Calculated properties

According to rev-vdW-DF2, fcc Cu has a volume of 11.7 Å³ per atom. Measurements on it find a volume of 11.83 Å³/atom (diffraction).
At the B2GP-PLYP-D3(BJ)//ωB97X-D3(BJ) level, the gas-phase ion-pair formation e⁻ + MoO(NMe2) → Mo(NMe2)⁺ + O⁻ + e⁻ (remark: not checked against measurements) shows a thermochemical threshold energy at 0 K of 11.67 eV.
At the r2SCAN with HSE06 band edges level, lanthanum at the hafnium position (La(Hf)) in HfSiO4 (I41/amd, No. 141) (atoms exchanged with reservoirs of the pure elements) (remark: not checked against measurements) shows a formation energy with Fermi level in mid gap of 1.84 eV and a most stable charge with Fermi level in mid gap of -1 e.
According to ωB97X-D3(BJ), gaseous RuMe4⁻ (doublet, anion of: tetramethylruthenium) has a Hirshfeld charge on the Ru atom of 0.34 e, a least positive Hirshfeld charge on one methyl ligand of -0.40 e, a most positive Hirshfeld charge on one methyl ligand of -0.27 e, a Hirshfeld spin population on the Ru atom of 0.80, a lowest Hirshfeld spin population on one methyl ligand of 0.02 and a highest Hirshfeld spin population on one methyl ligand of 0.08.
At the HSE06+D3(BJ)//r2SCAN+rVV10 level, Ru6 cluster on freestanding monolayer MoS2 with one in 16 top S atoms missing (most favorable adsorption geometry found, cluster unreacted with the surface) (remark: the same calculation in r2SCAN+rVV10 missed its lab check; each separated part has a vacancy of its own; rests on an intact structure that is metastable against reacting with the surface) shows an energy to split into adsorbed clusters of 4 and 2 atoms of 0.71 eV.
At the r2SCAN level, F on O's site in wurtzite BeO (P63mc) (charge +1) (remark: such values missed their lab check, which had only other elements) shows an initial-state Be 1s binding-energy shift from the perfect crystal (mean over 3 atoms 1.8 Å from the defect's centre) of 1.17 eV and an initial-state Be 1s binding-energy shift from the perfect crystal (one atom 1.9 Å from the defect's centre) of 1.15 eV.
According to rev-vdW-DF2//r2SCAN+rVV10, the etch step *NbOF2 + *F → NbOF3(g) (the Nb is an adatom, and takes F from the terrace) on Nb(110) with 0.8 F per nm² on its terrace (1.23 nm² cell) (remark: not checked against measurements; its electronic state is in doubt) has a reaction energy (to the separated products) of 3.21 eV, a reaction energy (to the adsorbed products, before desorption) of 0.47 eV, a desorption energy of the gaseous product of 2.74 eV and a reaction energy (to the adsorbed product in its lowest form found) of 0.19 eV.
At the harmonic transition-state theory on optB88-vdW//rev-vdW-DF2 level, scission of surface-bound Hf(NH2)Cl into surface-bound HfCl and NH2 on the Hf/N termination of HfN(100) (remark: the same calculation in rev-vdW-DF2 missed its lab check on barriers; the program warned about an electronic state) shows a log10 of the forward rate constant in s⁻¹ (200 °C) of -3.4, a log10 of the forward rate constant in s⁻¹ (300 °C) of -0.5, a log10 of the forward rate constant in s⁻¹ (400 °C) of 1.4 and a log10 of the backward rate constant in s⁻¹ (300 °C, per site at unit coverages) of 12.0.
At the r2SCAN level, an O atom (neighbours Ga at 1.84 Å (which has 4 O), Ga at 1.91 Å (5 O), Zn at 2.02 Å (5 O)) in melt-quenched amorphous InGaZnO4 (quench rate 270 K/ps) (pristine, quenched model 5) (remark: not checked against measurements; a learned potential made the glass) shows an initial-state O 1s binding-energy shift (relative to its element's mean in the defect-free film) of -0.60 eV.
According to r2SCAN+rVV10, the etch step (*Si)SiF3 + HF(g) → *SiH + SiF4(g) (HF breaking the last Si-Si back bond; once the site has reacted with 2 HF) on Si0.5Ge0.5(100)-(2×1), with one H on each dimer atom (at the Si that starts bonded to F at 1.58, F at 1.59, F at 1.59 and Si at 2.33 Å, whose 2.33 Å bond breaks, 1.22 nm² cell) (remark: one random arrangement of the alloy) has a change in the cell's outward dipole (at the transition state, from the surface before the step) of -0.08 e Å, a Hirshfeld charge of the reacting F atom (at the transition state) of -0.11 e and a Hirshfeld charge of the reacting H atom (at the transition state) of 0.05 e.
At the optB88-vdW//rev-vdW-DF2 level, CH3CH(CH3)NH* → CH3CH(CH3)N* + H* on the Si-terminated NiSi2(111) surface (remark: not checked against measurements) shows a reaction energy (each species adsorbed separately) of 0.91 eV.
According to HSE06, oxygen at a substitutional site (O(Ge)) in diamond-cubic Ge (lowest-energy configuration for each charge state) has a transition level above the valence band top at a hydrostatic volume change of -1.5% (0/-1) of 0.346 eV, a transition level above the valence band top at a hydrostatic volume change of +1.5% (0/-1) of 0.305 eV, a transition level above the valence band top at -2% biaxial strain in the (001) plane in the most favourable orientation (0/-1) of 0.354 eV, a transition level above the valence band top at +2% biaxial strain in the (001) plane in the most favourable orientation (0/-1) of 0.145 eV, a transition level above the valence band top at -1% strain under uniaxial stress along [110] in the most favourable orientation (0/-1) of 0.260 eV and a transition level above the valence band top at +1% strain under uniaxial stress along [110] in the most favourable orientation (0/-1) of 0.280 eV.